Calculations on a sheet of HfSnS2Te2 (uniaxially strained in-plane by +1.5%, normal to a shortest lattice vector) with DFT (PBEsol) yield a lattice parameter a of 3.715 angstrom, a unit cell dimension b of 6.897 angstrom, an average nearest-neighbor distance ⟨d_NN⟩ of 2.642 angstrom, a z_max − z_min of the atomic positions of 3.260 angstrom, a shortest Te–neighbor distance in the first coordination shell of 2.902 angstrom and a distance from Te to its farthest first-shell neighbor of 2.968 angstrom.
Calculations on EuMg2Bi2 (P-3m1) (+2.4% biaxial strain in the (0001) plane) with DFT (PBEsol) yield a lattice parameter a of 4.880 angstrom, a unit-cell edge length c of 7.500 angstrom, a density of 6.640 g/cm3, an average nearest-neighbor distance ⟨d_NN⟩ of 3.039 angstrom, a shortest Bi–neighbor distance in the first coordination shell of 2.962 angstrom and a distance from Bi to its farthest first-shell neighbor of 3.346 angstrom. Measurements on unstrained EuMg2Bi2 (trigonal CaAl2Si2-type, P-3m1) find a = 4.772, c = 7.848 Å (300 K, powder XRD).
With r2SCAN+D3(BJ), we obtain for WSe3 (P4/ncc) (biaxially strained by -1% in the (001) plane) a lattice parameter a of 6.113 angstrom, a unit-cell edge length c of 12.13 angstrom, a density of 6.168 g/cm3, an average nearest-neighbor distance ⟨d_NN⟩ of 2.339 angstrom, a shortest W–neighbor distance in the first coordination shell of 2.238 angstrom and a distance from W to its farthest first-shell neighbor of 2.440 angstrom.
Calculations on GaAlN2 (P3m1) (P3m1 order with 50% unlike pairs) with DFT (PBEsol) yield a lattice parameter a of 3.148 angstrom, a unit-cell edge length c of 15.30 angstrom, a density of 4.733 g/cm3 and an average nearest-neighbor distance ⟨d_NN⟩ of 1.909 angstrom.
With r2SCAN meta-GGA, we obtain for layered perovskite KLaTiO4 (biaxially strained by -1.6% in the (001) plane) a lattice parameter a of 3.777 angstrom, a unit-cell edge length c of 13.76 angstrom, a density of 4.904 g/cm3, an average nearest-neighbor distance ⟨d_NN⟩ of 2.116 angstrom, a shortest La–neighbor distance in the first coordination shell of 2.367 angstrom and a distance from La to its farthest first-shell neighbor of 2.719 angstrom. As measured, unstrained KLaTiO4 (P4/nmm) has a = 3.841, c = 13.47 Å (298 K, diffraction).
With DFT (PBEsol), we obtain for D023 HfAl3 (uniaxial strain ε = +1% along [001]) a lattice parameter a of 3.960 angstrom, a unit-cell edge length c of 17.23 angstrom, a density of 6.378 g/cm3, an average nearest-neighbor distance ⟨d_NN⟩ of 2.800 angstrom, a shortest Hf–neighbor distance in the first coordination shell of 2.801 angstrom and a distance from Hf to its farthest first-shell neighbor of 2.993 angstrom. In experiments on unstrained HfAl3 (I4/mmm), the density is 6.31 g/cm³ (X-ray). In experiments on unstrained HfAl3 (ZrAl3 type, I4/mmm), a = 3.989, c = 17.156 Å.
Calculations on W2Mo2SSe7 (Cm) (biaxially strained by +0.75% in the (100) plane) with PBE+D3(BJ) yield a lattice parameter a of 25.96 angstrom, a unit cell dimension b of 3.286 angstrom, a unit-cell edge length c of 5.690 angstrom, a density of 8.026 g/cm3, an average nearest-neighbor distance ⟨d_NN⟩ of 2.502 angstrom and a shortest W–neighbor distance in the first coordination shell of 2.414 angstrom.
With DFT (PBEsol), we obtain for Fe3Si (Pm-3m) a lattice parameter a of 3.539 angstrom, a density of 7.330 g/cm3 and an average nearest-neighbor distance ⟨d_NN⟩ of 2.502 angstrom. When Fe3Si (cubic, Fm-3m) is measured, the density is 7.23 g/cm³.
Calculations on cubic double perovskite Ba2YBiO6 (at a pressure of 2.5 GPa) with r2SCAN meta-GGA yield a lattice parameter a of 8.551 angstrom, a density of 7.102 g/cm3, an average nearest-neighbor distance ⟨d_NN⟩ of 2.279 angstrom and an average nearest-neighbor distance at the 6-coordinate Bi site of 2.078 angstrom. Measurements on Ba2YBiO6 (cubic ordered perovskite, Fm-3m) at ambient pressure find a = 8.568 Å.
With DFT (PBE), we obtain for Ho3Fe2Ni (P-3m1) a lattice parameter a of 4.785 angstrom and a unit-cell edge length c of 5.802 angstrom.
With DFT-LDA, we obtain for Y2Sc3N5 (R-3m) (biaxially strained by -0.5% in the (0001) plane) a lattice parameter a of 3.233 angstrom, a unit-cell edge length c of 39.89 angstrom, a density of 5.279 g/cm3, an average nearest-neighbor distance ⟨d_NN⟩ of 2.273 angstrom, a shortest Y–neighbor distance in the first coordination shell of 2.351 angstrom and a distance from Y to its farthest first-shell neighbor of 2.351 angstrom.
Calculations on SiGe2N4 (I-42d) with DFT (PBEsol) yield a lattice parameter a of 6.731 angstrom, a unit-cell edge length c of 6.613 angstrom, a density of 5.085 g/cm3, an average nearest-neighbor distance ⟨d_NN⟩ of 1.773 angstrom, a shortest N–neighbor distance in the first coordination shell of 1.744 angstrom and a distance from N to its farthest first-shell neighbor of 1.849 angstrom.
With DFT (PBE), we obtain for BaAl2ZrO6 (R32) a lattice parameter a of 5.402 angstrom, a unit-cell edge length c of 13.32 angstrom, a density of 5.604 g/cm3, an average nearest-neighbor distance ⟨d_NN⟩ of 2.017 angstrom, a shortest Ba–neighbor distance in the first coordination shell of 2.514 angstrom and a distance from Ba to its farthest first-shell neighbor of 2.888 angstrom.
Calculations on NaMnGe2O6 (C2/c) with PBE+U yield a lattice parameter a of 10.02 angstrom, a unit cell dimension b of 8.857 angstrom, a unit-cell edge length c of 5.690 angstrom and a lattice angle β of the conventional cell of 105.2 °. In the lab, NaMnGe2O6 (C2/c) shows a = 9.851, b = 8.758, c = 5.583 Å (295 K, powder X-ray diffraction, on the paper's own axes).
With DFT (PBE), we obtain for β-Li3VO4 (uniaxial strain ε = +1.6% along [010]) a lattice parameter a of 6.318 angstrom, a unit cell dimension b of 5.560 angstrom, a unit-cell edge length c of 4.980 angstrom, a density of 2.577 g/cm3, an average nearest-neighbor distance ⟨d_NN⟩ of 1.822 angstrom and a shortest V–neighbor distance in the first coordination shell of 1.725 angstrom. When Li3VO4 (Pmn21) is measured, a = 6.326, b = 5.446, c = 4.947 Å (diffraction, on the paper's own axes).
With PBE+U, we obtain for Na2MnNiF7 (Imma) a lattice parameter a of 7.401 angstrom, a unit cell dimension b of 10.46 angstrom and a unit-cell edge length c of 7.434 angstrom.
Calculations on LiMg2Ag (Fm-3m) (uniaxial strain ε = +1.5% along [111]) with r2SCAN meta-GGA yield a lattice parameter a of 6.647 angstrom, a density of 3.696 g/cm3, an average nearest-neighbor distance ⟨d_NN⟩ of 2.867 angstrom, a shortest Mg–neighbor distance in the first coordination shell of 2.867 angstrom, a distance from Mg to its farthest first-shell neighbor of 2.913 angstrom and a strain averaged over the two transverse directions of -0.243 %.
With rVV10, we obtain for MoCrSe6 (Pm) (at a pressure of 1.5 GPa) a lattice parameter a of 5.788 angstrom, a unit cell dimension b of 7.021 angstrom, a unit-cell edge length c of 6.041 angstrom, a density of 4.800 g/cm3, an average nearest-neighbor distance ⟨d_NN⟩ of 2.247 angstrom and a shortest Cr–neighbor distance in the first coordination shell of 2.147 angstrom.
With DFT (PBE), we obtain for La4CrIn (F-43m) a lattice parameter a of 14.42 angstrom.
With rev-vdW-DF2, we obtain for CrTaTe4 (P2/m) (uniaxial strain ε = -1% along [010]) a lattice parameter a of 6.422 angstrom, a unit cell dimension b of 3.693 angstrom, a unit-cell edge length c of 6.721 angstrom, a density of 7.743 g/cm3, an average nearest-neighbor distance ⟨d_NN⟩ of 2.725 angstrom and a shortest Ta–neighbor distance in the first coordination shell of 2.774 angstrom.
Calculations on SnGe5 (P3m1) (at a pressure of 6 GPa) with DFT (PBE) yield a lattice parameter a of 4.060 angstrom, a unit-cell edge length c of 9.972 angstrom, a density of 5.621 g/cm3, an average nearest-neighbor distance ⟨d_NN⟩ of 2.453 angstrom, a shortest Ge–neighbor distance in the first coordination shell of 2.421 angstrom and a distance from Ge to its farthest first-shell neighbor of 2.600 angstrom.
With DFT (PBEsol), we obtain for CsMnCl3 (R-3m) (-1.5% uniaxial strain along [1-100]) (remark: not the ground state) a lattice parameter a of 7.131 angstrom, a unit-cell edge length c of 27.02 angstrom, a density of 3.659 g/cm3, an average nearest-neighbor distance ⟨d_NN⟩ of 2.708 angstrom, a shortest Mn–neighbor distance in the first coordination shell of 2.479 angstrom and a distance from Mn to its farthest first-shell neighbor of 2.523 angstrom. In the lab, unstrained CsMnCl3 (CsMnCl3 I (rhombohedral, 9-layer), R-3m) shows a density of 3.49 g/cm³ (X-ray density). In the lab, unstrained CsMnCl3 (CsMnCl3-I, rhombohedral, R-3m) shows a = 7.288, c = 27.44 Å.
With r2SCAN+D3(BJ), we obtain for TiPt3Se8 (C2/m) (biaxially strained by +1.2% in the (100) plane) a lattice parameter a of 22.55 angstrom, a unit cell dimension b of 3.731 angstrom, a unit-cell edge length c of 6.419 angstrom, a density of 8.100 g/cm3, an average nearest-neighbor distance ⟨d_NN⟩ of 2.527 angstrom and a shortest Ti–neighbor distance in the first coordination shell of 2.577 angstrom.
With DFT (PBEsol), we obtain for TaNbCo6 (P4/mmm) (uniaxial strain ε = +1.5% along [001]) a lattice parameter a of 3.568 angstrom, a unit-cell edge length c of 7.277 angstrom, a density of 11.24 g/cm3, an average nearest-neighbor distance ⟨d_NN⟩ of 2.523 angstrom, a shortest Nb–neighbor distance in the first coordination shell of 2.523 angstrom and a distance from Nb to its farthest first-shell neighbor of 2.547 angstrom.